compound & space group & case & theory & remark & result & experiment \\
\hline
LaAgSi & #187 & - & DFT-r2SCAN & - & volume per atom 23.8 Å3/atom & - \\
NbB (niobium monoboride) & #62 & - & DFT-r2SCAN & metallic, and in good metals electrons carry most of the heat & Pugh's ratio B/G 1.31; compressional wave velocity 8.56 km s⁻¹; shear sound velocity 5.27 km s⁻¹; Debye sound velocity v$_{D}$ 5.81 km s⁻¹; Debye temperature θ$_{D}$ 768 K; minimum lattice thermal conductivity 2.1 W/(m·K) & NbB (Cmcm): Debye temperature = 566 K (calorimetric, traces of Nb3B2, low-temperature specific heat) \\
Pa$_{2}$Br$_{8}$F & #71 & - & DFT-HSE06 & - & calculated direct gap E$_{g}$^dir 0.50 eV & - \\
Gd3Co3Ga & Cmcm & - & DFT-r2SCAN & metallic, and in good metals electrons carry most of the heat & Pugh's ratio B/G 3.43; compressional wave velocity 3.48 km s⁻¹; shear sound velocity 1.59 km s⁻¹; Debye sound velocity v$_{D}$ 1.79 km s⁻¹; Debye temperature θ$_{D}$ 198 K; minimum lattice thermal conductivity 0.51 W/(m·K) & - \\
Na$_{4}$Sn$_{4}$(C$_{2}$O$_{4}$)$_{3}$F$_{6}$ & #2 & - & DFT-HSE06 & - & calculated electronic band gap 3.35 eV & - \\
Ba$_{3}$Mn$_{2}$WO$_{9}$ & #164 & - & r2SCAN+U & - & Ba 5d PDOS at E$_{F}$ (states/eV/Ba atom) 0.00; Mn 3d PDOS at E$_{F}$ (states/eV/Mn atom) 0.092; W 5d PDOS at E$_{F}$ (states/eV/W atom) 0.006; O 2p PDOS at E$_{F}$ (states/eV/O atom) 0.017 & - \\
Sn$_{2}$Sb$_{2}$Se$_{5}$ & #164 & - & r2SCAN+rVV10 & - & stiffness matrix element C$_{11}$ 88.5 GPa; stiffness matrix element C$_{12}$ 26.8 GPa; stiffness matrix element C$_{13}$ 25.2 GPa; stiffness matrix element C$_{33}$ 47.4 GPa; stiffness matrix element C$_{44}$ 27.6 GPa; stiffness matrix element C$_{14}$ -12.6 GPa & - \\
Cu6Zn5Si & Cmmm & - & DFT-r2SCAN & - & reflection dip wavelength λ$_{dip}$ 550 nm; reflectance at the dip 56 % & - \\
Ir$_{5}$Al$_{6}$ & #71 & - & DFT-r2SCAN & - & E$_{f}$ -0.99 eV atom⁻¹ & - \\
Ba3SrBi2S & Immm & - & r2SCAN+rVV10 shifted to the HSE06 gap & - & refractive index n along [100] at λ = 589 nm 3.72; index of refraction along b at a wavelength of 589 nm 3.58; refractive index along the c axis at 589 nm 3.67 & - \\
Cs$_3$LiU$_2$Te$_6$ & C2/m, no. 12 & - & r2SCAN+rVV10 & - & intraband plasma frequency 0.40 eV; root-mean-square Fermi velocity 1.18 ×10⁵ m/s; resistivity–mean free path product (ρλ) 400 ×10⁻¹⁶ Ω m²; ħω_p,min 0.06 eV; plasma frequency along the direction where it is highest 0.57 eV; product of resistivity and electron mean free path along the most favourable axis 196 ×10⁻¹⁶ Ω m² & - \\
Ta$_{2}$Nb$_{5}$Ni$_{6}$ & #166 & - & DFT-r2SCAN & - & Ta 5d PDOS at E$_{F}$ (states/eV/Ta atom) 1.00; Nb 4d PDOS at E$_{F}$ (states/eV/Nb atom) 1.03; Ni 3d PDOS at E$_{F}$ (states/eV/Ni atom) 0.81 & - \\
CsRbMgBr$_{4}$ & #11 & - & r2SCAN+rVV10 shifted to the HSE06 gap & - & direct absorption edge (α = 1 μm⁻¹) 5.67 eV; calculated absorption onset relative to the band gap 0.32 eV; direct absorption edge (α = 10 μm⁻¹) 6.53 eV; α$_{dir}$(589 nm) 0.00 per μm; ideal solar cell efficiency for a 0.5 μm thick absorber with direct absorption only 0.0 % & - \\
Ba$_{4}$Pu$_{3}$O$_{10}$ & #139 & - & DFT-r2SCAN & - & density-of-states mass of conduction electrons 4.9 m₀; effective conduction band density of states (300 K) 2.7e+20 per cm³; energy offset of the next same-spin conduction band 0.00 eV; hole DOS mass m$_{dh}$ 36 m₀; effective density of states for holes at room temperature 5.3e+21 per cm³; splitting between the top valence band and the next same-spin band 0.00 eV & - \\
Cs$_{2}$(HF)(HF$_{2}$)Cl & #42 & - & DFT-r2SCAN & - & E$_{f}$ -2.17 eV atom⁻¹ & - \\
Ta$_{2}$RuSi$_{2}$ & #127 & Ru-99 Moessbauer spectrometry & DFT-r2SCAN & - & Ru isomer shift δ (vs. Ru metal) -0.25 mm/s; eQV_zz(Ru) -0.07 mm/s; electric field gradient V$_{zz}$ at Ru -0.94 ×10²¹ V/m²; asymmetry parameter of the electric field gradient at Ru 0.00 & - \\
Sc$_{3}$RuPd$_{2}$ & #123 & - & DFT-r2SCAN & - & magnitude of e²qQ/h at the Pd site 47.8 MHz; highest nuclear quadrupole resonance frequency of palladium 14.3 MHz & - \\
HfIr3B4 & P63/m & - & DFT-r2SCAN & - & perceptual lightness L* 74; CIE a* -1; CIE b* 1; C* value in CIELAB color space 2 & - \\
Cu$_{9}$Ga$_{2}$Ge & #123 & - & DFT-r2SCAN & metallic, and in good metals electrons carry most of the heat & Pugh's ratio B/G 2.78; compressional wave velocity 4.94 km s⁻¹; shear sound velocity 2.44 km s⁻¹; Debye sound velocity v$_{D}$ 2.74 km s⁻¹; Debye temperature θ$_{D}$ 354 K; minimum lattice thermal conductivity 1.0 W/(m·K) & - \\
WRhPt & #107 & - & DFT-r2SCAN & - & absorption cross section per unit volume of a small sphere in water from 400 to 700 nm 10 μm²/μm³; absorption cross section per unit volume of a small sphere in water from 700 to 1350 nm 2.3 μm²/μm³ & - \\
Sr$_{2}$Pd$_{3}$Sn & #166 & - & DFT-r2SCAN & - & interband contribution to ε$_{2}$ at 3 eV 6.8; interband contribution to ε$_{2}$ at 5 eV 5.9 & - \\
ordered Sr$_{0.5}$Ca$_{0.5}$PtZn & #164 & - & DFT-r2SCAN & metallic, and in good metals electrons carry most of the heat & Pugh's ratio B/G 2.58; compressional wave velocity 3.56 km s⁻¹; shear sound velocity 1.80 km s⁻¹; Debye sound velocity v$_{D}$ 2.02 km s⁻¹; Debye temperature θ$_{D}$ 215 K; minimum lattice thermal conductivity 0.51 W/(m·K) & - \\
Ca$_{9}$Fe$_{2}$N$_{8}$ & #12 & - & DFT-r2SCAN & - & electron effective mass m$_{e}$* at 10° to [10−1] 2.7 m₀; conduction-band effective mass at 28° from the normal to the (001) plane 5.0 m₀; effective electron mass in the b direction 11 m₀ & - \\
Na(H2S)(SeH) & C2/m & - & r2SCAN+rVV10 & - & electric field gradient V$_{zz}$ at S -16.3 ×10²¹ V/m²; asymmetry parameter of the electric field gradient at S 0.68; magnitude of e²qQ/h at the S site 27.3 MHz; highest nuclear quadrupole resonance frequency of sulfur 14.7 MHz & - \\
Ca$_{5}$Si$_{2}$N$_{6}$ & #12 & - & r2SCAN shifted to the HSE06 gap & - & long-wavelength limit of the optical refractive index n$_{∞}$ 2.12; optical dielectric constant 4.49; index of refraction n for 589 nm light 2.19; birefringence in the long-wavelength limit 0.041; optical anisotropy Δn (589 nm) 0.061; V$_{d}$ 22 & - \\
Mg$_{6}$Al$_{7}$ & #166 & - & DFT-r2SCAN & - & stiffness matrix element C$_{11}$ 107 GPa; stiffness matrix element C$_{12}$ 50.3 GPa; stiffness matrix element C$_{13}$ 33.2 GPa; stiffness matrix element C$_{33}$ 106 GPa; stiffness matrix element C$_{44}$ 19.1 GPa; stiffness matrix element C$_{14}$ -2.2 GPa & - \\
KAgFeBr$_{5}$ & #15 & - & r2SCAN+U+rVV10 & - & hull distance 36 meV/atom; mass density 3.95 g/cm^3 & - \\
LaBS$_{3}$ & #11 & - & DFT-HSE06 & - & calculated electronic band gap 2.22 eV & LaBS3 (Pna21): band gap = 2.9 eV (powder, diffuse reflectance) \\
Sr$_{2}$CrF$_{8}$ & #12 & - & r2SCAN+U & - & effective density of states for holes at room temperature 7.8e+20 per cm³; splitting between the top valence band and the next same-spin band 0.27 eV; magnitude of the VBM offset between spin channels 0.66 eV & - \\
ZnNiPt$_{2}$O$_{6}$ & #65 & - & r2SCAN+U & - & electric field gradient V$_{zz}$ at Zn 7.35 ×10²¹ V/m²; asymmetry parameter of the electric field gradient at Zn 0.16; magnitude of e²qQ/h at the Zn site 21.7 MHz; highest nuclear quadrupole resonance frequency of zinc 6.47 MHz; electric field gradient V$_{zz}$ at Ni -18.2 ×10²¹ V/m²; asymmetry parameter of the electric field gradient at Ni 0.02 & - \\
YAg2SnS4 & P2/m & - & DFT-r2SCAN & - & interband contribution to ε$_{2}$ at 3 eV 4.7; interband contribution to ε$_{2}$ at 5 eV 10 & - \\
BaSb$_{2}$O$_{6}$ (barium antimonate) & #70 & - & r2SCAN shifted to the HSE06 gap & - & direct absorption edge (α = 1 μm⁻¹) 4.74 eV; calculated absorption onset relative to the band gap 0.54 eV; direct absorption edge (α = 10 μm⁻¹) 5.42 eV; α$_{dir}$(589 nm) 0.00 per μm; ideal solar cell efficiency for a 0.5 μm thick absorber with direct absorption only 0.0 % & - \\